compound & space group & method & volume [Å³/atom] & measured \\
\hline
Cr4V3 & No. 160 & r2SCAN meta-GGA & 12.7 & - \\
BiLu7O32Ta8 & No. 5 & r²SCANh & 12.0 & - \\
Co6Si2B & P-62m & r2SCAN meta-GGA & 10.0 & - \\
Ca5Ga2N4 & No. 64 & r2SCAN meta-GGA & 17.4 & - \\
chrysoberyl (beryllium aluminum oxide) & - & r²SCAN+U & 8.1 & volume = 8.14 Å³/atom (diffraction) \\
CoCu7O48Y24 & No. 2 & r²SCAN+U & 12.9 & - \\
CRh2Y6 & No. 14 & r2SCAN meta-GGA & 24.3 & - \\
lithium nitridotungstate & No. 137 & r2SCAN meta-GGA & 9.9 & - \\
HfZr2Ir & I-42m & r2SCAN meta-GGA & 20.6 & - \\
Al2La3Ni6 & No. 229 & r2SCAN meta-GGA & 17.4 & - \\
AlCsF6Mg & No. 74 & r²SCAN+rVV10 & 13.9 & - \\
Al5Sb3Te3 & No. 25 & r²SCAN+rVV10 & 30.6 & - \\